DFT results

Calculations on WGa2Ge (P42/mnm) with PBE yield a minimum plasma energy ħω_p over all directions of 2.25 eV, a max. eigenvalue of the ωp tensor of 2.73 eV, a root-mean-square band velocity at EF of 3.96 10⁵ m/s, a product of bulk resistivity and electron mean free path of 31.6 10⁻¹⁶ Ω m², a ρλ figure of merit along the optimum axis of 30.1 10⁻¹⁶ Ω m² and a resistivity times electron mean free path along the axis where the product is largest of 35.0 10⁻¹⁶ Ω m².

With r²SCAN, we obtain for BaPt₂Al₂ (I4/mmm, tetragonal) an integrated solar absorptance A_sol of an optically flat surface of 33 %, a plasmonic figure of merit −ε′/ε″ at 633 nm of 1.03, a reflectivity R(λ = 633 nm) of 73 %, a visible light transmission (VLT) at 10 nm film thickness of 33 %, a reflectivity difference ΔR between polarisations at λ = 633 nm of 10 points and a mean imaginary relative permittivity ε″ due to interband transitions in the 800–2500 nm range of 33.8.

When KClO3 (P21/m) is measured, the band gap is 8.0 eV (reflection and photoemission yield spectra). With HSE06, we obtain for Berthollet's salt phase I a theoretical Eg of 7.35 eV.

Calculations on GaAlSb2 (R3m) with r²SCAN yield a total magnetic moment per atom of 0.00 μB/atom.

Calculations on Tl2PbO2 (R-3m) with optB86b-vdW yield a D_calc of 10.17 g/cm^3 and an E_hull (compound itself excluded from the hull) of 60 meV atom⁻¹.

With r²SCAN+rVV10, we obtain for LuAgSe2 (R3m) a total magnetic moment per atom of 0.00 μB/atom.

Calculations on phenakite-type Be₂GeO₄ with r²SCAN yield a static relative permittivity of 6.5.

Experimentally, CuScO2 (phase not stated) has an optical gap of 3.3 eV. With r²SCAN+rVV10, we obtain for hexagonal delafossite copper scandium oxide a theoretical Eg of 2.55 eV.

With r²SCAN, we obtain for GeSi₅P₄ (C2/m, monoclinic) an E_form of -0.10 eV per atom.

With HSE06, we obtain for Na₂SbAsSe₄ (P1, triclinic) a theoretical minimum direct band gap of 1.57 eV.

With r²SCAN, we obtain for Rb2BaSnF6 (R3) an E_hull (compound itself excluded from the hull) of 97 meV atom⁻¹.

Calculations on BaMg₂Pt₂ (I4/mmm, tetragonal) (wavelength: 633, thickness: 10) with PBE yield a smallest eigenvalue of the plasma frequency tensor of 3.70 eV, a reflectivity R(λ = 633 nm) of 50 %, a plasmonic figure of merit −ε′/ε″ at 633 nm of 0.02, a perceptual lightness L* of 76, an a* value of -1 and a b* of 2.